First-principles data

At the PBE level, Co₃Ir₂Ru (No. 156) shows a heat of formation of 0.08 eV/atom.
According to GW (G0W0@PBE), SnTiBa₂O₆ (No. 25) has a computed minimum direct band gap of 3.522 eV.
According to PBE, Ni₄YLuSi₄ (No. 12) (+0.75% isotropic strain within the (001) plane) has an average volume per atom of 15.0 A^3/atom.
In the lab, unstrained Ag2Te (P21/c) shows a volume of 22.61 Å³/atom (diffraction). At the SevenNet-l3i5 (machine-learned potential) level, β-silver(I) telluride (+0.75% isotropic strain within the (001) plane) shows an average volume per atom of 23.6 A^3/atom.
In experiments on C (Fd-3m), the volume is 5.67 Å³/atom (293 K, diffraction). According to TPSS, carbon (C) (No. 206) has an average volume per atom of 5.6 A^3/atom.
At the rev-vdW-DF2 level, ordered W₀.₅Mo₀.₅Se₀.₅Te₁.₅ (No. 156) (+2.4% isotropic strain within the (0001) plane) shows a strain along the (0001) plane normal of -1.184 %.
According to PBEsol, Ga₃AsSb₂ (No. 119) ([001] axis strained uniaxially by +2.4%) has a lowest optical phonon frequency at Γ (imaginary shown as negative) of 50.07 1/cm.
At the MACE-MPA-0 (machine-learned potential) level, Pm (Fm-3m) shows an average volume per atom of 34.6 A^3/atom.
At the PBE level, Pt₅CoFe₆ (No. 123) shows a density of states within about 0.4 eV of the Fermi energy of 0.772 states/eV per atom, an electron spin polarization in an energy window around EF of -45.72 % and a largest on-site spin moment of 2.911 μB.
At the PBEsol level, PbCs₂O₃ (No. 63) (+1% isotropic strain within the (001) plane) shows an a-axis length of 11.38 angstrom, a b of 7.836 angstrom, a lattice constant c of 6.047 angstrom, a ρ_calc of 6.416 g cm⁻³, a mean NN distance of 2.398 angstrom and a d_min(Pb–first shell) of 2.049 angstrom.
Measurements on MgH2 (alpha, rutile type, P42/mnm) find a refractive index of 1.95 (at 589.3 nm, in the basal plane, optical measurement). At the r²SCAN level, magnesium dihydride (MgH₂) (No. 205) shows a lowest optical phonon frequency at Γ (imaginary shown as negative) of 154.0 1/cm, an orientationally averaged electronic relative permittivity εr,∞ of 4.117, a mean long-wavelength refractive index of 2.029 and a birefringence n∥ − n⊥ relative to the optic axis of 0.000.
According to PBEsol, Hf₃CN₂ (No. 10) (+2% isotropic strain within the (100) plane) has a computed E_gap of 0.00 eV.
At the SCAN level, scandium orthotantalate (ScTaO₄) (No. 36) shows a conduction-band effective mass of 2.04 m_e.
At the PBEsol level, SrSc2NbO6 (R32) (at 6 GPa) shows an a-axis length of 5.575 angstrom, a lattice constant c of 13.33 angstrom, a ρ_calc of 5.087 g cm⁻³, a mean NN distance of 1.992 angstrom, a d_min(Sc–first shell) of 1.973 angstrom and a distance from Sc to its farthest first-shell neighbor of 2.171 angstrom.
According to r²SCAN, ordered In₀.₄Ga₀.₄Al₀.₂P (No. 160) has a reciprocal of the direction-averaged inverse hole effective mass of 0.283 m_e.
According to LDA, ordered Ge₀.₁₂₅Si₀.₈₇₅ (No. 215) (-0.75% isotropic strain within the (001) plane) has a lowest optical phonon frequency at Γ (imaginary shown as negative) of 108.7 1/cm.
At the rev-vdW-DF2 level, ScGe₂SbTe₅ (No. 156) ((0001) biaxial strain, ε∥ = +1%, ε⊥ = 0) shows an E(ε) − E(0) of 1.845 meV per atom and an avg. in-plane stress (+ = tension) of 1.002 GPa.
According to PBE+D3, ordered Mg₀.₅Zn₀.₅O (No. 166) ([0001] axis strained uniaxially by -1.2%) (remark: doubtful) has a reciprocal of the direction-averaged inverse hole effective mass of 1.105 m_e.
When TiC (Fm-3m) is measured, the Poisson's ratio is 0.187, the longitudinal speed of sound is 10.09 km/s (ceramic, 96% dense, pulse-echo ultrasonic), the transverse speed of sound is 6.1 km/s (ceramic, 96% dense, pulse-echo ultrasonic) and the Debye temperature is 845 K (calorimetric, per gram-atom of alloy, low-temperature heat capacity). According to LDA, rock-salt titanium monocarbide has an isotropic Poisson ratio (VRH) of 0.217, an aggregate compressional wave velocity VP of 10.44 km/s, a transverse sound velocity vt of the polycrystalline aggregate of 6.280 km/s and an elastic-constant Debye temperature TD of 971.6 K.
At the GLLB-SC level, NaOH (P21/m) shows a computed E_gap of 7.40 eV.
According to revPBE+D3(BJ), hexagonal close-packed lanthanum metal (-1.6% isotropic strain within the (0001) plane) (remark: doubtful) has an E(ε) − E(0) of 3.062 meV per atom.
At the PBEsol level, diruthenium phosphide (Ru₂P) (No. 189) shows a computed E_gap of 0.00 eV.
According to PBE, Sn₂CuAu (No. 164) has an average volume per atom of 21.5 A^3/atom.
At the PBEsol level, ordered Hf₀.₂₅Ti₀.₇₅Si₀.₇₅Ge₀.₂₅ (No. 6) shows a density of states within about 0.2 eV of the Fermi energy of 0.284 states/eV per atom.